Q: What does r2SCAN give for intermetallic Mg14FeSn (space group Amm2)?
A: The electron occupation of the 3d subshell per iron atom is 6.8, the centroid of the occupied Fe 3d PDOS (E_F = 0) is -2.71 eV, the electron occupation of the 5s subshell per tin atom is 1.8, the centroid of the occupied Sn 5s PDOS (E_F = 0) is -7.63 eV, the electron occupation of the 5p subshell per tin atom is 4.1 and the centroid of the occupied Sn 5p PDOS (E_F = 0) is -3.10 eV.

Task: estimate the r2SCAN result for LiAgCl2 (space group I-42d).
Answer: CBM effective mass 0.47 mₑ

Task: estimate the r2SCAN result for ScFe2C2 (space group Fddd).
Answer: L* 76, CIELAB a* (+ red, − green) -2, CIELAB b* 3 and C* (CIELAB color) 4

Q: What does r2SCAN give for the scandium gallium sulfide Sc6GaS4 (space group Cmcm)?
A: The Sc 3d contribution to N(E_F) in states per eV per Sc atom is 0.81, the Ga 4s contribution to N(E_F) in states per eV per Ga atom is 0.015, the Ga 4p contribution to N(E_F) in states per eV per Ga atom is 0.20 and the S 3p contribution to N(E_F) in states per eV per S atom is 0.043.

Task: estimate the r2SCAN+U shifted to the HSE06 gap result for Co3B7O13Br (space group F222).
Answer: direct absorption edge (α = 1 μm⁻¹) 4.90 eV, theoretical offset of the absorption onset above the band gap 0.07 eV, direct absorption edge (α = 10 μm⁻¹) 5.24 eV, α_direct at λ = 589 nm 0.00 per μm and photovoltaic efficiency limit of a 0.5 μm film from direct optical transitions 0.0 %

Q: What does r2SCAN give for Hf4RhCu (space group P4/mmm)?
A: The Bader partial charge averaged over Hf sites is 0.79 e, the Bader partial charge averaged over Rh sites is -1.67 e and the Bader partial charge averaged over Cu sites is -1.17 e.

Task: estimate the r2SCAN shifted to the HSE06 gap result for 6H-zinc monoselenide (space group P63mc).
Answer: theoretical offset of the absorption onset above the band gap 0.03 eV, direct absorption edge (α = 10 μm⁻¹) 3.79 eV, α_direct at λ = 589 nm 0.00 per μm and photovoltaic efficiency limit of a 0.5 μm film from direct optical transitions 12.8 %

Q: What does r2SCAN+rVV10 give for Pu3BrCl7 (space group P3m1)?
A: The magnetic moment at the Pu site is 4.96 μ_B and the magnetic moment at the Br site is -0.03 μ_B.

Q: What does r2SCAN give for CsH2PO2 (space group Pnma)?
A: The mean atomic volume is 18.5 Å³/atom.
Measurements on it find a volume of 18.31 Å³/atom (298 K, diffraction).

Task: estimate the r2SCAN result for the zirconium zinc antimonide Zr2ZnSb3 (space group P-4m2).
Answer: L* 71, CIELAB a* (+ red, − green) 2, CIELAB b* -5 and C* (CIELAB color) 5

Task: estimate the r2SCAN result for intermetallic Pd4In3Ga4 (space group Immm).
Answer: electron occupation of the 4s subshell per gallium atom 1.2, centroid of the occupied Ga 4s PDOS (E_F = 0) -6.04 eV, electron occupation of the 4p subshell per gallium atom 1.9 and centroid of the occupied Ga 4p PDOS (E_F = 0) -3.67 eV

Q: What does r2SCAN give for intermetallic FeCoIr3 (space group R3m)?
A: The Bader partial charge averaged over Fe sites is 0.59 e, the Bader partial charge averaged over Co sites is 0.43 e and the Bader partial charge averaged over Ir sites is -0.34 e.

Q: What does r2SCAN give for intermetallic YMgAg4 (space group C2/m)?
A: The elastic stiffness constant C44 is 49.2 GPa, the elastic stiffness constant C55 is 28.2 GPa, the elastic stiffness constant C66 is 41.7 GPa, the elastic stiffness constant C15 is 2.6 GPa, the elastic stiffness constant C25 is -5.4 GPa and the elastic stiffness constant C35 is 6.4 GPa.

Q: What does r2SCAN+rVV10 give for C8H13NO5S (space group Cmc21)?
A: The bulk modulus is 14 GPa.

Task: estimate the r2SCAN+rVV10 shifted to the HSE06 gap result for ordered SrSn0.5Ge0.5Te2 (space group P2/m).
Answer: theoretical offset of the absorption onset above the band gap 0.26 eV, direct absorption edge (α = 10 μm⁻¹) 2.19 eV, α_direct at λ = 589 nm 6.1 per μm and photovoltaic efficiency limit of a 0.5 μm film from direct optical transitions 21.6 %

Task: estimate the r2SCAN+rVV10 result for the sodium yttrium uranium sulfide NaY2US6 (space group R3).
Answer: net spin moment 0.10 μ_B/atom